Simulation summary

According to r2SCAN+U, K2NaUBr8 in #10 has a volume per atom of 39.6 Å3/atom.
At the r2SCAN+rVV10 level, Li2HPO3·H2O in #14 shows a volume per atom of 9.3 Å3/atom.
According to r2SCAN, MgFe4P12 in #204 has a volume per atom of 13.7 Å3/atom.
At the r2SCAN+rVV10 level, AsIF8 in #15 shows a volume per atom of 15.5 Å3/atom.
According to r2SCAN, Zr4AuZnC2 in P-6m2 has a volume per atom of 17.0 Å3/atom.
At the r2SCAN+U level, Ra2CuV2F12 in #1 shows a volume per atom of 14.2 Å3/atom.
At the r2SCAN level, Ba3SrCa4 in #139 shows a volume per atom of 53.2 Å3/atom.
At the r2SCAN level, YNb2Pd9 in P4/mmm shows a volume per atom of 15.9 Å3/atom.
At the r2SCAN+rVV10 level, Fr2PdBi2 in #63 shows a volume per atom of 41.6 Å3/atom.
According to r2SCAN, TaNiPdPt in #119 has a volume per atom of 14.3 Å3/atom.
According to r2SCAN, Pt4Cd3Al in #123 has a volume per atom of 16.3 Å3/atom.
At the r2SCAN+rVV10 level, SrZr2Se4 in #63 shows a volume per atom of 24.5 Å3/atom.
At the r2SCAN+rVV10 level, RbSrCdCl5 in #15 shows a volume per atom of 32.9 Å3/atom.
At the r2SCAN level, CoRh2Pt3 in #11 shows a volume per atom of 14.3 Å3/atom.
At the r2SCAN+rVV10 level, Na2YSbTe4 in #10 shows a volume per atom of 31.2 Å3/atom.
According to r2SCAN, Cm4Se7S in P1 has a volume per atom of 23.9 Å3/atom.
Experimentally, Rb2KScF6 (Fm-3m) has a volume of 18.34 Å³/atom (300 K, diffraction). At the r2SCAN level, elpasolite Rb2KScF6 shows a volume per atom of 18.4 Å3/atom.
At the r2SCAN level, Ca2MgPt3Zn4 in #115 shows a volume per atom of 18.8 Å3/atom.
According to r2SCAN+rVV10, barium phosphide (Ba3P2) in #206 has a volume per atom of 42.0 Å3/atom.
As measured, EuAgP4O12 (P21/c) has a volume of 13.16 Å³/atom (298 K, diffraction). At the r2SCAN level, EuAgP4O12 in #14 shows a volume per atom of 13.1 Å3/atom.
According to r2SCAN+U+rVV10, Fe2I5Br in #1 has a volume per atom of 38.2 Å3/atom.
At the r2SCAN level, LaNi2Ga3 in Cmcm shows a volume per atom of 16.6 Å3/atom.
At the r2SCAN level, CaLaPt2Zn2 in #164 shows a volume per atom of 21.5 Å3/atom.
According to r2SCAN, CaTiPd6 in #123 has a volume per atom of 15.9 Å3/atom.
At the r2SCAN+U level, Rb2VW3O12 in C2/m shows a volume per atom of 14.7 Å3/atom.
According to r2SCAN, La2Pd4Sn3Sb in #115 has a volume per atom of 22.9 Å3/atom.
According to r2SCAN, YRuIrGe2 in I-4m2 has a volume per atom of 17.6 Å3/atom.
At the r2SCAN level, Pd5Cu2 in #15 shows a volume per atom of 14.1 Å3/atom.
Experimentally, MnNi (Pm-3m) has a volume of 13.23 Å³/atom (diffraction). At the r2SCAN level, B2 MnNi in #221 shows a volume per atom of 12.5 Å3/atom.
At the r2SCAN level, Ta2VMn in #123 shows a volume per atom of 15.0 Å3/atom.
According to r2SCAN, Cu5Al4 in #139 has a volume per atom of 12.9 Å3/atom.
At the r2SCAN level, CaMgAu6 in #25 shows a volume per atom of 18.5 Å3/atom.